Compound, Symmetry, Case, Theory, Remark, Result, experimental value
K2PtCl6-type Rb2ZrCl6, -, -, SCAN, -, volume 29 Å³ per atom, volume = 29.29 Å³/atom (diffraction)
monoclinic Nb2TiRe, P2/m, (001) in-plane biaxial strain of +1.2%, PBEsol, -, longest distance from Ti to its first shell of neighbours 3.196 Å; strain normal to the (001) plane -1.113 %, -
Ti4Al2CN, P-3m1, "-1.5% uniaxial strain along [1-100], other dimensions held", PBEsol, -, "density of states within about 0.2 eV of the Fermi level 0.446 states/eV per atom; energy relative to the unstrained cell 3.011 meV/atom; uniaxial stress, positive in tension -4.835 GPa", -
hexagonal WMoBi2Cl2, P-6m2, -, rVV10, -, density 9.156 g/cm³; mean distance to the nearest neighbour 2.770 Å; lattice constant a 3.302 Å; lattice constant c 14.76 Å; mean distance from the Bi site to its 3 nearest neighbours 2.956 Å, -
BiTeI, P63mc, -, r2SCAN+D3(BJ), without LO-TO splitting, highest zone-center phonon 157 cm⁻¹, "BiTeI (trigonal layered ambient-pressure phase, P3m1): highest zone-centre phonon = 150 cm⁻¹ (single crystal, polarised Raman spectroscopy)"
Mn3Zn9Si, P63/mmc, -, PBE, -, formation energy 0.0 eV per atom, -
hexagonal Zr5CuPb3, P6_3/mcm, -, MACE-MPA-0 (machine-learned potential), without LO-TO splitting, highest zone-center phonon 201 cm⁻¹, -
tetragonal Ba3Si4, P4_2/mnm, (110) in-plane biaxial strain of +0.75%, PBEsol, -, lattice constant a 8.407 Å; lattice constant c 11.89 Å; density 4.144 g/cm³; mean distance to the nearest neighbour 2.817 Å; shortest distance from Si to its first shell of neighbours 2.418 Å; longest distance from Si to its first shell of neighbours 2.439 Å, "unstrained Ba3Si4 (P42/mnm): a = 8.523, c = 11.832 Å"
trigonal Cu2InGaO4, P-3m1, -, PET-OMat-S (machine-learned potential), without LO-TO splitting, highest zone-center phonon 690 cm⁻¹, -
In4AlP5, R3m, -1.2% biaxial strain in the (10-10) plane, PBE, -, volume 25 Å³ per atom, -
cubic ordered Si0.5Sn0.5, F-43m, -, LDA, doubtful: it includes the strain energy of another functional's geometry, energy relative to the P3m1 structure 0.55 meV/atom, -
orthorhombic HfSnO4, Cmmm, (001) in-plane biaxial strain of +1.6%, PBE, -, "energy relative to the unstrained cell 6.124 meV/atom; mean in-plane stress, positive in tension 4.900 GPa", -
In2GaSeS3, P3m1, at 6 GPa, r2SCAN+rVV10, -, density of states within about 0.2 eV of the Fermi level 0.463 states/eV per atom, -
orthorhombic Mg2ZrTiO6, Pmm2, -, LDA, doubtful: it includes the strain energy of another functional's geometry, formation energy -3.1 eV per atom, -
rhombohedral Mg2ZrVS6, R3, -, PBE, -, volume 20 Å³ per atom, -
monoclinic MnBr2, C2/m, pressurized to 1.5 GPa, WC, -, magnetic moment 0.0 μB per atom, -
Mo4S4SeTe3, Pm, -, PBE, -, calculated smallest direct gap 1.077 eV, -
PbZnNCl, P3m1, -1.5% biaxial strain in the (0001) plane, TASK, -, hole mass (harmonic mean over directions) 1.474 m_e, -
MnFePtNi, Pmm2, -1% biaxial strain in the (001) plane, PBE, -, lattice constant a 2.701 Å; lattice constant b 3.549 Å; lattice constant c 5.449 Å; density 11.59 g/cm³; mean distance to the nearest neighbour 2.591 Å; shortest distance from Mn to its first shell of neighbours 2.603 Å, -
CuAu-ordered In0.5Ga0.5Sb, -, (001) in-plane biaxial strain of +1%, LDA, -, lowest optical phonon at the zone centre (negative if imaginary) 43.50 cm⁻¹, -
trigonal ordered GaSe0.625S0.375, P3m1, -, RPBE+D3, -, electron effective mass 0.16 electron masses, -
orthorhombic CrSb, Pnma, pressurized to 10 GPa, PBE, -, magnetic moment 1.3 μB per atom, -
NaLiI2O6, Pc, -, MACE-MPA-0 (machine-learned potential), -, volume 19 Å³ per atom, -
Na2InScO4, P-3m1, -, PBEsol, -, formation energy -2.1 eV per atom, -
RbAlF4, P4/mbm, -, PBE, -, calculated smallest direct gap 6.963 eV, -
cuprite (Cu2O), -, -, LDA, -, volume 12 Å³ per atom, volume = 12.97 Å³/atom (diffraction)
hexagonal WN2, P6_3/mmc, -, GW (G₀W₀@PBEsol), -, calculated smallest direct gap 2.162 eV, -
B3 ZnO, -, -, PET-OMAD-S+D3(BJ) (machine-learned potential), -, volume 12 Å³ per atom, "ZnO (P63mc): volume = 11.90 Å³/atom (298 K, diffraction)"
rhombohedral GaAlAsSb, R3m, +1% [0001] uniaxial strain, PBE+D3, -, calculated band gap 0.4 eV, -
FeI2, -, "freestanding sheet, in-plane strain: +2%, biaxial", PBE, not the ground state, work function 5.0 eV, -
Cs2TiCl6, Fm-3m, -, HSE06, -, calculated band gap 3.6 eV, "Cs2TiCl6 (Fm-3m): optical gap = 2.54 eV (film, optical absorption onset)"
cubic In2O, Pn-3m, -, PBE, -, volume 23 Å³ per atom, -